compound & symmetry & case & method & remark & result & experiment \\
\hline
ScMo2Ga4 & I4/mmm & - & MACE-MPA-0 (machine-learned potential) & - & elastic constant C$_{44}$ 42.88 GPa & - \\
eta-AuSn$_4$ (001) surface & Ccce & 9.8 Å film & r²SCAN+rVV10 & - & WF 4.50 eV & - \\
ordered Hf$_{0.5}$Zr$_{0.5}$N & I4$_1$/amd & - & PET-OMat-S (machine-learned potential) & - & G$_{Hill}$ 133.1 GPa; VRH-averaged elastic modulus E 337.7 GPa; elastic constant C$_{11}$ 501.2 GPa; elastic constant C$_{12}$ 116.6 GPa; elastic constant C$_{13}$ 114.1 GPa; elastic constant C$_{33}$ 501.8 GPa & - \\
TaReS$_{4}$ & Pm, No. 6 & - & r²SCAN+rVV10 & - & computed band gap E$_g$ 0.66 eV & - \\
gray antimony (Sb) & - & Sn substitutional (Sn$_{\mathrm{Sb}}$), 1 in 32 & rSCAN & doubtful & density of electronic states g(E) within roughly 0.4 eV on either side of the Fermi level 0.154 states/eV per atom & - \\
Zn2SeTe & P3m1 & (11-20) surface, 6.2 Å film & PBEsol+U & - & E$_{vac}$ − E$_{CBM}$ 3.47 eV & - \\
FLuO (0001) surface & R$\bar{3}$m & 12.4 Å film & LAK & - & E$_{vac}$ − E$_{CBM}$ 1.99 eV & - \\
BiNb$_6$Sb & Pm$\bar{3}$ & substitutional Si impurity at the Sb site (Si$_{\mathrm{Sb}}$), 1 in 4 & PBEsol & - & density of electronic states g(E) within roughly 0.4 eV on either side of the Fermi level 0.780 states/eV per atom & - \\
ordered LiAgCl$_{1.5}$Br$_{0.5}$ & R3m & - & revPBE+D3(BJ) & - & hole effective mass (harmonic mean over directions) 1.003 mₑ & - \\
NbO$_4$Ti (100) surface & I$\bar{4}$m2 & 5.9 Å film & WC & - & net spin moment 0.06 μB per atom & - \\
Al$_2$GaP$_3$ (11$\bar{2}$0) surface & P3m1 & 3.9 Å film & PBE0@PBE & - & computed lowest direct band-gap energy E$_{dir}$ 3.679 eV & - \\
LiNi$_2$Sn (110) surface & Fm$\bar{3}$m & 6.4 Å film & r²SCAN & - & WF 4.14 eV & - \\
NiRu (10$\bar{1}$0) surface & R$\bar{3}$m & 4.5 Å film & PW91 & doubtful: it includes the strain energy of another functional's geometry & surface energy σ 2.65 J/m2 & - \\
PtSTe & P3m1 & substitutional I impurity at the Te site (I$_{\mathrm{Te}}$), 1 in 9 & PBE+D3(BJ) & - & a 3.842 angstrom; lattice parameter c 4.759 angstrom; mean dopant–neighbour distance over the 3 closest atoms 2.696 angstrom; change in cell volume per atom 0.781 % & - \\
MoSSe & P-3m1 & sheet, 4 layers & PET-MAD-S 1.6+D3(BJ) (machine-learned potential) & - & cleaving energy 0.48 J/m2 & - \\
CSi (11$\bar{2}$0) surface & P$\bar{6}$m2 & 6.2 Å film & vdW-DF & doubtful: it includes the strain energy of another functional's geometry & surface energy σ 1.89 J/m2 & CSi (phase not stated): mean surface energy = 2.8 J/m² (ceramic) \\
tistarite (O$_3$Ti$_2$) & - & neutral Ti vacancy (V$_{\mathrm{Ti}}$), 40-atom cell & PBE & - & average outward movement of the atoms coordinating the defect site 0.130 angstrom; maximum host-atom displacement 0.175 angstrom & - \\
VSSe & P63mc & sheet, 1 layer & MS2 & doubtful & density of electronic states g(E) within roughly 0.2 eV on either side of the Fermi level 0.809 states/eV per atom & - \\
O$_2$Ti(B) & C2/m & substitutional N impurity at the O site (N$_{\mathrm{O}}$) (site 3 of 4), 3.12% N & PBE & - & net μ$_{spin}$ per cell 1 μ_B; highest spin moment of any atom 0.522 μ_B & - \\
tetragonal O$_2$Zr (100) surface & - & 5.4 Å film & PBE & - & VBM depth below vacuum 4.95 eV & - \\
SSeSn & P1 & - & PBE0@PBE & - & computed band gap E$_g$ 2.96 eV & SSeSn (alloy, P-3m1): band gap = 1.59 eV (nanostructure, diffuse reflectance) \\
Ge$_2$HfSn (11$\bar{2}$0) surface & R3m & 4.3 Å film & PBE & doubtful: the cells may differ in a second way, such as a distortion that only some of them made, so their differences needn't come from the stated change & mean nearest-neighbor separation 2.744 angstrom; slab thickness between the outermost nuclei 2.617 angstrom; closest atom–atom distance 2.677 angstrom & - \\
AgAu$_2$Pt$_3$ & Amm2 & - & PBE & doubtful: it includes the strain energy of another functional's geometry & ΔH$_f$ 0.03 eV/atom & - \\
ordered InAs$_{0.25}$P$_{0.75}$ & P$\bar{4}$3m & - & HSE06@PBE & - & computed largest energy gap near the Fermi level 0.970 eV; computed energy gap between occupied and unoccupied states 0.970 eV & - \\
ordered Sn$_{0.5}$Ge$_{0.5}$S$_{0.25}$Se$_{0.75}$ & Pm & substitutional Tl impurity at the Sn site (Tl$_{\mathrm{Sn}}$) (site 1 of 4), 25% Tl & rVV10 & - & computed energy gap between occupied and unoccupied states 0.000 eV & - \\
Zn2SSe & Cm & (010) surface, 9.7 Å film & MACE-MPA-0 (machine-learned potential) & - & surface energy σ 0.31 J/m2 & - \\
Ti2IrPdSi4 & Pm & neutral Si interstitial, 32-atom cell & PBE & - & density of electronic states g(E) within roughly 0.4 eV on either side of the Fermi level 0.560 states/eV per atom & - \\
zinc-blende TeZn (110) surface & - & 4.4 Å film & HSE06 & - & computed lowest direct band-gap energy E$_{dir}$ 3.206 eV & bulk TeZn (F-43m): band gap = 2.26 eV (bulk) \\
GePd$_6$Si$_2$ & P3 & neutral Si vacancy (V$_{\mathrm{Si}}$) (site 1 of 2), 27-atom cell & r²SCAN & - & density of electronic states g(E) within roughly 0.4 eV on either side of the Fermi level 0.321 states/eV per atom & - \\
AlN$_2$W (11$\bar{2}$0) surface & P3m1 & 5.9 Å film & PBEsol & - & VBM depth below vacuum 3.89 eV & - \\
N$_5$Sc$_3$Y$_2$ (110) surface & I4/mmm & 7.0 Å film & PBEsol & - & E$_{vac}$ − E$_{CBM}$ 3.14 eV & - \\
Al$_2$TaTi & Amm2 & neutral Ta vacancy (V$_{\mathrm{Ta}}$) (site 3 of 3), 24-atom cell, from the pure elements & SevenNet-0 (machine-learned potential) & - & formation energy E$_f$ 1.67 eV & - \\